Simulation summary

formula, space group, case, observed, method, remark, theoretical band-gap energy [eV]
W3S2Se2Te2, P3m1, "-3% equibiaxial strain in (0001), other strain components zero", -, TASK, doubtful: the gap is so narrow that the bands may be crossed or inverted, 0.03
hexagonal iron germanide, -, uniaxial strain ∥ [0001]: -1.5%, "unstrained FeGe (hexagonal kagome (CoSn type), P6/mmm): band gap 0 eV (metallic, no gap)", DFT (PBEsol), -, 0.00
C6H8B2Se4, P-1, -, -, DD-PBE0, -, 4.23
ordered Sn0.75Ge0.25Te, P2/c, uniaxial strain ∥ [001]: -1.5%, -, hybrid DFT (HSE06), -, 0.25
α-selenium dioxide, -, under 4.5 GPa pressure, -, HSE06+D3(BJ), -, 5.12
Mo5Ge3, I4/mcm, -, "band gap 0 eV (metallic, no gap)", hybrid DFT (HSE06), -, 0.00
YGa3N4, Pmm2, -, -, hybrid DFT (HSE06), -, 2.55
Au7Mo, P-6m2, -, -, HSE12s, -, 0.00
sphalerite-type cadmium telluride, -, -, band gap 1.45 eV (bulk), B3LYP, -, 1.77
TiCoY2O6, R-3, -, -, vdW-DF-cx, -, 0.00
GaRu2W, P4/mmm, -, -, DFT (PBEsol), -, 0.00
NiSr3N2O, P4/mmm, -, -, DFT (PBEsol), not the ground state, 0.00